Computed values

With PBE, we obtain for W2Nb(010) (Fmmm, #69) (6.8 Å thick) a work function φ of 4.75 eV.
With PBE, we obtain for GaSe(10-10) (P63/mmc, #194) (6.5 Å thick) a work function φ of 4.78 eV. When GaSe (P-6m2) is measured, the work function is 5.2 eV (ultraviolet photoemission in ultrahigh vacuum).
Calculations on the (10-10) surface of YPtGa (P-62m) (12.6 Å film) with r2SCAN yield a work function φ of 3.35 eV.
Calculations on TaN(10-10) (P-62m, #189) (12.0 Å thick) with LDA yield a work function φ of 4.15 eV. As measured, TaN (phase not stated) has a work function of 4.3 eV (film, approximate, gate metal).
Calculations on a (11-20)-oriented film of Rh (ca. 8 Å thick, outermost rhodium exchanged for cobalt) with PBE yield a work function φ of 4.46 eV.
Calculations on bcc In(110) (5.4 Å thick) with LDA yield a work function φ of 4.33 eV. As measured, In (tetragonal, I4/mmm) has a work function of 4.12 eV.
Calculations on a (0001)-oriented film of Zn (ca. 7 Å thick, outermost zinc exchanged for aluminum) with WC yield a work function φ of 3.71 eV.
With AM05, we obtain for the (11-20) surface of VMoN2 (P63/mmc) (6.9 Å film) a work function φ of 3.93 eV.
With PBEsol, we obtain for a 2D sheet of TaHfSe4 a work function φ of 4.88 eV.
With r2SCAN+D3(BJ), we obtain for WZrGe2Si2(010) (Amm2, #38) (9.5 Å thick) a work function φ of 3.91 eV.
Calculations on Ti2ZrN3(001) (Immm, #71) (4.6 Å thick) with PBEsol yield a work function φ of 3.37 eV.
Calculations on Pt2GeSi(100) (Pmn21, #31) (5.4 Å thick) with PBEsol yield a work function φ of 4.83 eV.